DFT results

Task: estimate the r2SCAN+D3(BJ) result for SnBr₂I₂ (C2/c, monoclinic).
Answer: computed smallest direct gap 2.490 eV

Task: estimate the GGA-PBEsol result for BaHfN₂ (I4̄2d, tetragonal).
Answer: computed smallest direct gap 2.166 eV
Measurements on BaHfN2 (P4/nmm) find a smallest direct gap of 2.18 eV (298 K, diffuse reflectance).

Q: What does HISS give for Cu2Sc2SeSTe2 (C2) (on the lattice of Cu2Ga2SeSTe2)?
A: The computed smallest direct gap is 2.024 eV.

Task: estimate the HSE result for ZnS (P3m1, trigonal) (-0.5% equibiaxial strain in (101̄0)).
Answer: computed smallest direct gap 3.341 eV, energy relative to the unstrained cell 0.426 meV/atom and mean in-plane stress, positive in tension -0.684 GPa
As measured, unstrained ZnS (zinc blende, F-43m) has a band gap of 3.7 eV.

Q: What does HSE give for CsK2ScP2O8 (P-3m1) (+2.4% uniaxial strain along [11-20])?
A: The computed smallest direct gap is 6.119 eV, the energy relative to the unstrained cell is 3.363 meV/atom and the uniaxial stress, positive in tension is 3.014 GPa.

Task: estimate the DD-r2SCANH result for CsMgBr₃ (P6₃/mmc, hexagonal) (at the lattice parameters of CsMgCl₃).
Answer: computed smallest direct gap 7.149 eV

Task: estimate the DD-RSH-CAM result for B₄P₃N (Imm2, orthorhombic).
Answer: computed smallest direct gap 1.245 eV

Q: What does HSE give for ZnCN2 (R-3m)?
A: The computed smallest direct gap is 4.776 eV.

Q: What does MS1 give for ZrSSe (P3m1, trigonal) (+2% equibiaxial strain in (0001))?
A: The computed smallest direct gap is 1.479 eV.

Q: What does HSE06+D3 give for CdI2-type SiS₂ (uniaxial strain ε = +1% along [112̄0])?
A: The computed smallest direct gap is 2.889 eV, the energy relative to the unstrained cell is 1.121 meV/atom and the uniaxial stress, positive in tension is 1.968 GPa.

Q: What does HSE give for Sc₂ZnGeN₄ (I4̄, tetragonal) (+2.4% equibiaxial strain in (110))?
A: The computed smallest direct gap is 3.956 eV.

Task: estimate the r²SCAN result for Sr₄As₂ClBr (P2/m, monoclinic) (+1% equibiaxial strain in (100)).
Answer: computed smallest direct gap 1.764 eV

Task: estimate the HSE result for ordered BaSe₀.₂₅Te₀.₇₅ (Cmmm, orthorhombic) (+1.6% equibiaxial strain in (001)).
Answer: computed smallest direct gap 2.363 eV

Task: estimate the TASK result for RbMgAgTe₂ (I4̄m2, tetragonal).
Answer: computed smallest direct gap 3.189 eV

Task: estimate the HSE result for ordered Al₀.₄Ga₀.₆N (Imm2, orthorhombic).
Answer: computed smallest direct gap 3.897 eV
Experiment gives Al0.4Ga0.6N (alloy, wurtzite, P63mc) a band gap of 4.22 eV (film, 295 K, optical transmission).

Q: What does CAM-B3LYP give for LiAlS2 (I-42d)?
A: The computed smallest direct gap is 7.541 eV.

Q: What does HSE give for InGa₃P₃Sb (R3m, rhombohedral)?
A: The computed smallest direct gap is 0.384 eV.

Task: estimate the HSE result for Ba₂Mg₂P₂O (I4/mmm, tetragonal).
Answer: computed smallest direct gap 1.127 eV, hole mass (harmonic mean over directions) 0.622 m_e, shear modulus (Hill average) 34.74 GPa, Young's modulus (Hill average) 83.00 GPa, elastic constant C11 109.9 GPa and elastic constant C12 45.26 GPa

Q: What does evGW0@r2SCAN give for SrZrSeO₆ (P312, trigonal) (at the lattice parameters of SrZrTeO₆)?
A: The computed smallest direct gap is 4.248 eV.

Task: estimate the GGA-PBEsol result for Ga₂GeSe (I4̄2d, tetragonal).
Answer: computed smallest direct gap 0.330 eV

Task: estimate the PBE0-1/3 result for ordered Hg₀.₂₅Zn₀.₇₅Te (R3m, rhombohedral).
Answer: computed smallest direct gap 2.370 eV

Q: What does HSE give for LaScO₃ (Imma, orthorhombic)?
A: The computed smallest direct gap is 5.610 eV.
Measurements on LaScO3 (Pnma) find a band gap of 6.0 eV (onset of optical conductivity).

Task: estimate the TASK result for Sr3Ca3SiS8 (R-3m).
Answer: computed smallest direct gap 2.502 eV

Q: What does TASK give for hexagonal beta-CuCNS?
A: The computed smallest direct gap is 3.398 eV.
When CuCNS (rhombohedral beta-CuCNS, R3m) is measured, the smallest direct gap is 3.84 eV (film, UV-vis absorption).

Task: estimate the r²SCAN result for ordered Mg₀.₅Zn₀.₅O (Cmmm, orthorhombic) (at a pressure of 3 GPa).
Answer: computed smallest direct gap 2.645 eV
Experiment gives Mg0.5Zn0.5O (alloy, P63mc) a band gap of 4.5 eV (film).

Q: What does r2SCAN+D3(BJ) give for Sc2InGaO6 (P-3m1)?
A: The computed smallest direct gap is 2.822 eV.

Q: What does mBJ give for Cd4S2SeTe (R3m) (+1.5% uniaxial strain along [1-100], other dimensions held)?
A: The computed smallest direct gap is 1.140 eV.

Q: What does HSE give for HgZn₂S₃ (C2, monoclinic)?
A: The computed smallest direct gap is 2.578 eV.

Q: What does r2SCAN+D3(BJ) give for orthorhombic MgSiN₂ (Pna2₁, orthorhombic) (uniaxial strain ε = -1.2% along [100])?
A: The computed smallest direct gap is 5.234 eV.
Measurements on MgSiN2 (Pna21) find a smallest direct gap of 6.35 eV (film, optical transmittance).

Q: What does HISS give for MgCd₂HgTe₄ (P4̄2m, tetragonal) (at a pressure of 2 GPa)?
A: The computed smallest direct gap is 1.929 eV.

Q: What does HSE give for CdSe (P2₁/m, monoclinic) (at a pressure of 1.5 GPa)?
A: The computed smallest direct gap is 1.114 eV.
Measurements on CdSe (hexagonal, P63mc) at ambient pressure find a band gap of 1.75 eV.

Q: What does GGA-PBEsol give for CdSnSSe (R-3m) (on the lattice of PbSnSSe)?
A: The computed smallest direct gap is 0.525 eV.